Experimentally, unstrained BiSBr (Pnma) has a volume of 26.00 Å³/atom (diffraction).
Q: What does PET-MAD-S 1.6+D3(BJ) (machine-learned potential) give for demicheleite-(Br) (bismuth thiobromide) (+1.2% biaxial strain in the (010) plane)?
A: The volume is 28.0 Å³ per atom.

Task: estimate the PBEsol result for SrSn₂Te₃ [P-3m1] (remark: doubtful).
Answer: mean electronic relative permittivity 17.52 and long-wavelength refractive index (mean over directions) 4.186

Experimentally, CdTe (P63mc) has a band gap of 1.47 eV (film, UV-Vis absorption).
Q: What does mTASK give for wurtzite cadmium(II) telluride [P6₃mc] (+3.6% shear strain between [11-20] and [1-100])?
A: The calculated smallest direct gap is 1.994 eV.

In experiments on unstrained WO3 (γ, monoclinic I), the band gap is 2.6 eV (298 K).
Q: What does PBEsol give for tungstia (WO₃) [P4/nmm] (+6.75% shear strain between [100] and [001])?
A: The calculated band gap is 0.53 eV.

Task: estimate the HSE06 result for PtNi₃S₆ [R-3] (R-3 order with 50% unlike pairs).
Answer: calculated band gap 0.00 eV

Task: estimate the LDA result for MnFeGe [Pmmn] (+0.8% biaxial strain in the (001) plane).
Answer: net moment 1.48 μB per atom

Q: What does MS0 give for SrAg₂SnS₄ [I222] (-2.4% uniaxial strain along [010], other dimensions held)?
A: The calculated band gap is 0.52 eV.

Q: What does HSE06 give for MgCdSe2 [P-4m2]?
A: The bulk modulus is 49 GPa.

Task: estimate the PBEsol result for Pb₃Ge₅Se₂Te₆ [Cm] (-0.5% uniaxial strain along [100]).
Answer: volume 27.5 Å³ per atom

Task: estimate the PBEsol result for ZnAlPSe [R3m].
Answer: bulk modulus 76 GPa

Q: What does LDA give for Mn₂Ga₂Si [P-3m1] (-2% biaxial strain in the (0001) plane)?
A: The density of states within about 0.2 eV of the Fermi level is 0.802 states/eV per atom, the spin polarisation near the Fermi level is -11.90 %, the largest spin moment on one atom is 1.290 μB, the magnetocrystalline anisotropy (positive for an easy axis) is 0.089 meV/atom, the magnetocrystalline anisotropy per volume (positive for an easy axis) is 1.102 MJ/m³ and the orbital moment of the most magnetic element is 0.029 μB.

Q: What does vdW-DF3-opt2 give for SnTaO₃ [C2] (-0.8% biaxial strain in the (100) plane) (remark: doubtful: the gap is so narrow that the bands may be crossed or inverted)?
A: The calculated smallest direct gap is 0.137 eV.

Task: estimate the PBEsol result for Rb₂MgCaF₆ [Fm-3m].
Answer: mean electron mass 0.48 electron masses

Task: estimate the HISS result for Ga₃PAs₂ [C2/m] (C2/m order with 50% unlike pairs).
Answer: density of states within about 0.4 eV of the Fermi level 0.361 states/eV per atom

Q: What does AM05 give for AlTaNb₂W₄ [C2/m]?
A: The density of states within about 0.2 eV of the Fermi level is 0.534 states/eV per atom.

Task: estimate the HSEsol result for Nb3AlN [Cmcm] (on the lattice of Nb3GaN).
Answer: density of states within about 0.2 eV of the Fermi level 0.419 states/eV per atom

Task: estimate the AM05 result for BaRh₃Cd₂ [P6/mmm].
Answer: energy of formation -0.03 eV per atom

Q: What does PBEsol give for W₂MnPd₉ [P4/mmm]?
A: The volume is 14.6 Å³ per atom.

Task: estimate the PBEsol+SOC result for Na₂UBr₆ [Fm-3m].
Answer: net moment 0.18 μB per atom

In experiments on BiInS3 (Pnma), the band gap is 1.3 eV (film, 500 nm, optical absorption).
Q: What does r2SCAN+D3(BJ) give for BiInS₃ [R3m] (on the lattice of BiInSe3)?
A: The calculated smallest direct gap is 1.582 eV.

Q: What does PBEsol give for Hf₃Zr₂TaN₆ [P3m1]?
A: The volume is 11.3 Å³ per atom.

Task: estimate the rev-vdW-DF2 result for InGa₅Te₃Se₃ [Cm] (at 1.5 GPa).
Answer: volume 27.0 Å³ per atom

Task: estimate the MACE-MPA-0 (machine-learned potential) result for W₃Mo₄ [Fmm2] (at 2 GPa).
Answer: volume 15.7 Å³ per atom

Task: estimate the mBJ result for Sn₃SiS₄Se₄ [P2/m] (-0.75% biaxial strain in the (100) plane).
Answer: hole mass (harmonic mean over directions) 0.539 m_e